Simulation summary

compound, symmetry, case, functional, remark, result, experiment
Cs4CdAsP(11-20) slab, "R3m, #160", film thickness 12.4 Å, DFT (PBEsol), -, ionization energy 2.32 eV, -
GaAlO3(11-20) slab, "R3m, #160", film thickness 9.2 Å, TPSS, -, calculated minimum vertical band gap 2.535 eV, "GaAlO3 (alloy, R-3c): band gap = 6.45 eV (film, XPS energy-loss onset)"
Li2Sb2SeS3, "P1, #1", -, PET-OMat-S (machine-learned potential), -, E_f -0.67 eV atom⁻¹, -
Se2S, "C2, #5", -, DFT-LDA, doubtful, directionally averaged hole effective mass (harmonic mean) 0.215 m_e, -
Al2CO, "R3m, #160", -, SevenNet-l3i5 (machine-learned potential), -, E_f -1.15 eV atom⁻¹, -
PtOSe, "P3m1, #156", -, r2SCAN+rVV10, -, c44 42.05 GPa, -
C4Si, "R-3m, #166", "neutral silicon vacancy, supercell size: 70 atoms, chemical potential limit: C-rich", DFT (PBE), doubtful: it includes the strain energy of another functional's geometry, energy of formation 5.45 eV, -
rutile VO2(100) slab, "P42/mnm, #136", film thickness 4.5 Å, MACE-MPA-0 (machine-learned potential), -, surface energy σ 0.83 J/m^2, -
chalcopyrite AgGaSe2, I-42d, "(110) surface, 6.3 Å film", PBEsol+D3, -, calculated minimum vertical band gap 1.550 eV, "bulk AgGaSe2 (chalcopyrite, I-42d): band gap = 1.8 eV (298 K, direct)"
Hf2TiSe6, "C2/m, #12", "neutral selenium interstitial, simulation box of 27 atoms", r2SCAN+D3(BJ), -, density of states N(E) averaged over approximately EF ± 0.4 eV 0.072 states/eV per atom, -
Al2GaB3N3P3, P31m, "neutral Al-on-B antisite (site 2 of 2), 36-atom cell, from the pure elements", PBE+D3(BJ), -, energy of formation -0.44 eV, -
InF3(11-20) slab, "R-3c, #167", film thickness 10.8 Å, DFT-LDA, -, ionization energy 9.75 eV, -
Ge4SnSiN8, R3m, -, PBE0, -, calculated widest DOS gap near the Fermi level EF 3.369 eV; calculated HOMO-LUMO gap 3.369 eV, -
CdZrO3, "R32, #155", -, HSE06 hybrid DFT, -, calculated band gap 3.90 eV, -
tetragonal TlS, "I4/mcm, #140", -, r2SCAN meta-GGA, -, cell volume per atom 26.8 A^3/atom, volume = 25.76 Å³/atom (diffraction)
CoNi2Si6, P-3m1, "(11-20) surface, 5.6 Å film", PET-OMat-S (machine-learned potential), -, surface energy σ 1.44 J/m^2, -
CdZnSeTe, P3m1, "neutral Te vacancy, 36-atom cell", DFT (PBEsol), -, mean outward relaxation of the nearest neighbours around the defect -0.149 Å; maximum host-atom displacement Δr_max 1.149 Å, -
Al2NP(11-20) slab, "P3m1, #156", film thickness 5.2 Å, PET-MAD-S 1.6+D3(BJ) (machine-learned potential), -, surface energy σ 0.97 J/m^2, -
Pt2Mo-type VNi2, Immm, "(100) surface, 5.1 Å film", DFT-LDA, -, calculated band gap 0.00 eV, -
CuPt-ordered InGaSb2(11-20) slab, -, film thickness 8.9 Å, DFT (PBEsol), -, calculated band gap 0.62 eV, "bulk Ga0.5In0.5Sb (alloy, F-43m): band gap = 0.43 eV"
Co2AsI, P-6m2, "(11-20) surface, 5.4 Å film", DFT (PBE), doubtful: it includes the strain energy of another functional's geometry, surface energy σ 0.33 J/m^2, -
Bi2Sb2SeTe5, "C2/m, #12", "freestanding sheet, 2-layer-thick film", rev-vdW-DF2, -, CBM depth below vacuum 4.78 eV, -
InBP2, "P3m1, #156", -, MACE-MPA-0 (machine-learned potential), -, E_f 0.16 eV atom⁻¹, -
infinite-layer CaCuO2, -, "substitutional strontium impurity at the calcium site, 1 in every 8 substituted", WC, -, density of states N(E) averaged over approximately EF ± 0.4 eV 0.206 states/eV per atom, -
Sc2InN3, Immm, "(001) surface, 19.4 Å film", DFT-LDA, -, CBM depth below vacuum 3.25 eV, -
MoSeTe, P63mc, "sheet, 1 layer", DFT (PBE), -, calculated band gap 1.35 eV, -
MgTaNbO6(100) slab, "P42nm, #102", film thickness 7.2 Å, DFT (PBE), -, surface energy σ 0.90 J/m^2, -
InGaAlAs3, "Cm, #8", "substitutional magnesium impurity at the gallium site (site 2 of 2), 1 in every 6 substituted", r2SCAN meta-GGA, -, substitution energy E_sub 0.32 eV, -
HfSeTe, -, freestanding sheet, DFT (PBE), -, lattice parameter a 3.860 Å; mean nearest-neighbour distance 2.755 Å; vertical distance between the top and bottom atoms 3.354 Å; average distance between Hf and its 6 nearest neighbours 2.793 Å, -
ZnWO4(010) slab, "P2/c, #13", film thickness 11.6 Å, HSE06@PBE, -, ionization energy 8.54 eV, -
YNiAl(10-10) slab, "P-62m, #189", film thickness 12.1 Å, r2SCAN meta-GGA, -, density of states N(E) averaged over approximately EF ± 0.2 eV 0.768 states/eV per atom, -
PtPdTe4, "C2/m, #12", -, DFT (PBEsol), doubtful, E_f -0.39 eV atom⁻¹, -